Experimentally, SnO (tetragonal, P4/nmm) has a density of 6.39 g/cm³. When SnO in F-43m is calculated with rev-vdW-DF2, the mass density is 5.550 g/cm3, the average nearest-neighbor distance is 2.357 angstrom, the length of lattice vector a is 5.443 angstrom and the minimum distance from Sn to any other atom is 2.357 angstrom. When YInN2 in P4/mmm is calculated with GGA-PBEsol, the mass density is 7.092 g/cm3, the average nearest-neighbor distance is 2.385 angstrom, the length of lattice vector a is 3.372 angstrom, the length of lattice vector c is 4.771 angstrom and the In-site bond length averaged over the 6 nearest neighbours is 2.385 angstrom. When orthorhombic Pb2AlNbO6 in Pmm2, #25 is calculated with LDA, the mass density is 8.816 g/cm3, the average nearest-neighbor distance is 2.024 angstrom, the length of lattice vector a is 3.899 angstrom, the unit cell dimension b is 7.734 angstrom, the length of lattice vector c is 3.937 angstrom and the Al-site bond length averaged over the 6 nearest neighbours is 1.941 angstrom. We ran LDA on orthorhombic ordered Zr0.25Ti0.75Si in Pmmm, #47 and found that its mass density is 4.919 g/cm3, its average nearest-neighbor distance is 2.607 angstrom, its length of lattice vector a is 3.641 angstrom, its unit cell dimension b is 4.241 angstrom, its length of lattice vector c is 7.589 angstrom and its Zr-site bond length averaged over the 12 nearest neighbours is 2.787 angstrom. When trigonal Al3N2P in P3m1, #156 is calculated with r²SCAN, the mass density is 2.934 g/cm3, the average nearest-neighbor distance is 1.982 angstrom, the length of lattice vector a is 3.305 angstrom and the length of lattice vector c is 16.75 angstrom. We ran GGA-PBEsol on monoclinic Zr4Ir7Co in C2/m, #12 and found that its mass density is 15.20 g/cm3, its average nearest-neighbor distance is 2.666 angstrom, its length of lattice vector a is 8.811 angstrom, its unit cell dimension b is 5.199 angstrom, its length of lattice vector c is 8.994 angstrom and its angle β between the conventional lattice vectors a and c is 110.2 deg. We ran GGA-PBEsol on monoclinic CoNiSi2 in P21, #4 and found that its mass density is 6.689 g/cm3, its average nearest-neighbor distance is 2.318 angstrom, its length of lattice vector a is 4.413 angstrom, its unit cell dimension b is 4.422 angstrom, its length of lattice vector c is 4.422 angstrom and its angle β between the conventional lattice vectors a and c is 90.24 deg. In experiments on Ba2YNbO6 (Fm-3m), the density is 6.11 g/cm³ and a = 8.441 Å (X-ray powder diffraction). When cubic double perovskite Ba2YNbO6 is calculated with GGA-PBE, the mass density is 5.967 g/cm3, the average nearest-neighbor distance is 2.231 angstrom, the length of lattice vector a is 8.504 angstrom and the Y-site bond length averaged over the 6 nearest neighbours is 2.245 angstrom. When orthorhombic GeSi2O6 in C222, #21 is calculated with GGA-PBEsol, the mass density is 2.830 g/cm3, the average nearest-neighbor distance is 1.630 angstrom, the length of lattice vector a is 5.143 angstrom, the unit cell dimension b is 9.049 angstrom, the length of lattice vector c is 5.669 angstrom and the Ge-site bond length averaged over the 4 nearest neighbours is 1.731 angstrom. In experiments on unstrained AlP (cubic, F-43m), the density is 2.4 g/cm³ (300 K). We ran GGA-PBE on B3 AlP ((110) plane strained biaxially by +1.2%) and found that its mass density is 2.261 g/cm3, its average nearest-neighbor distance is 2.393 angstrom, its min. Al–1NN distance is 2.393 angstrom, its maximum distance from Al to its first-shell neighbors is 2.407 angstrom and its out-of-plane strain ε⊥ for the (110) orientation is -0.698 %. We ran GGA-PBE on LaY4As5 in R-3m and found that its mass density is 5.619 g/cm3, its average nearest-neighbor distance is 2.940 angstrom, its length of lattice vector a is 4.172 angstrom, its length of lattice vector c is 51.12 angstrom and its As-site bond length averaged over the 6 nearest neighbours is 2.951 angstrom. When tetragonal Mn3Se2 in P4mm, #99 is calculated with GGA-PBEsol, the mass density is 7.112 g/cm3, the average nearest-neighbor distance is 2.399 angstrom, the length of lattice vector a is 3.602 angstrom, the length of lattice vector c is 5.807 angstrom and the Mn-site bond distance averaged over the first neighbor shell is 2.514 angstrom. When Li2Bi in Fd-3m is calculated with GGA-PBE, the mass density is 5.795 g/cm3, the average nearest-neighbor distance is 2.989 angstrom, the length of lattice vector a is 7.994 angstrom and the Li-site bond length averaged over the 6 nearest neighbours is 2.826 angstrom. We ran PBE+D3(BJ) on rhombohedral ordered GaTe0.5Se0.5 in R3m, #160 and found that its mass density is 5.287 g/cm3, its average nearest-neighbor distance is 2.513 angstrom, its length of lattice vector a is 3.938 angstrom, its length of lattice vector c is 24.27 angstrom and its Ga-site bond length averaged over the 4 nearest neighbours is 2.548 angstrom. In the lab, NiFe (tetrataenite, P4/mmm) shows a density of 8.275 g/cm³ (calculated from cell). We ran GGA-PBE on cubic NiFe in Pm-3m, #221 and found that its mass density is 8.202 g/cm3, its average nearest-neighbor distance is 2.470 angstrom, its length of lattice vector a is 2.852 angstrom and its Ni-site bond length averaged over the 8 nearest neighbours is 2.470 angstrom. Experimentally, VS2 (P-3m1) has a = 3.22, c = 5.75 Å. We ran PBE+D3(BJ) on VS2 in P-3m1 and found that its mass density is 3.988 g/cm3, its average nearest-neighbor distance is 2.332 angstrom, its length of lattice vector a is 3.138 angstrom, its length of lattice vector c is 5.616 angstrom and its V-site bond length averaged over the 6 nearest neighbours is 2.332 angstrom. Experimentally, FeCl2 (CdCl2 type, R-3m) has a density of 3.16 g/cm³ (artificial material). We ran rev-vdW-DF2 on monoclinic FeCl2 in C2/m, #12 (remark: not the ground state) and found that its mass density is 3.394 g/cm3, its average nearest-neighbor distance is 2.450 angstrom, its length of lattice vector a is 6.221 angstrom, its unit cell dimension b is 3.448 angstrom, its length of lattice vector c is 6.168 angstrom and its angle β between the conventional lattice vectors a and c is 110.4 deg. When hexagonal BeLa2Sb2Te in P-6m2, #187 is calculated with r²SCAN, the mass density is 4.669 g/cm3, the average nearest-neighbor distance is 2.762 angstrom, the length of lattice vector a is 4.785 angstrom, the length of lattice vector c is 11.80 angstrom and the Te-site bond length averaged over the 6 nearest neighbours is 3.491 angstrom. We ran r2SCAN+rVV10 on tetragonal MgSn3O4 in P4mm, #99 and found that its mass density is 5.311 g/cm3, its average nearest-neighbor distance is 2.120 angstrom, its length of lattice vector a is 3.817 angstrom, its length of lattice vector c is 9.536 angstrom and its Mg-site bond length averaged over the 4 nearest neighbours is 1.971 angstrom. We ran GGA-PBE on rhombohedral NiCuAl2 in R3m, #160 and found that its mass density is 5.403 g/cm3, its average nearest-neighbor distance is 2.501 angstrom, its length of lattice vector a is 2.760 angstrom, its length of lattice vector c is 24.62 angstrom and its Ni-site bond length averaged over the 12 nearest neighbours is 2.627 angstrom. We ran GGA-PBE on tetragonal IrCuAl4 in P4/mmm, #123 and found that its mass density is 5.903 g/cm3, its average nearest-neighbor distance is 2.560 angstrom, its length of lattice vector a is 4.340 angstrom, its length of lattice vector c is 5.433 angstrom and its Ir-site bond length averaged over the 10 nearest neighbours is 2.591 angstrom. We ran r²SCAN on hexagonal Cd5ZnO6 in P-6m2, #187 and found that its mass density is 6.712 g/cm3, its average nearest-neighbor distance is 2.197 angstrom, its length of lattice vector a is 3.840 angstrom, its length of lattice vector c is 14.01 angstrom and its Cd-site bond length averaged over the 5 nearest neighbours is 2.281 angstrom. We ran PBE+D3(BJ) on VTi2S2Se4 in C2/m and found that its mass density is 5.104 g/cm3, its average nearest-neighbor distance is 2.431 angstrom, its length of lattice vector a is 17.60 angstrom, its unit cell dimension b is 3.366 angstrom, its length of lattice vector c is 5.783 angstrom and its angle β between the conventional lattice vectors a and c is 90.34 deg. When triclinic ordered Ge0.5Si0.5O2 in P1, #1 (50% unlike-species pairs, P1 ordering) is calculated with GGA-PBE, the mass density is 2.815 g/cm3, the average nearest-neighbor distance is 1.673 angstrom, the length of lattice vector a is 5.191 angstrom, the unit cell dimension b is 8.820 angstrom and the length of lattice vector c is 9.797 angstrom.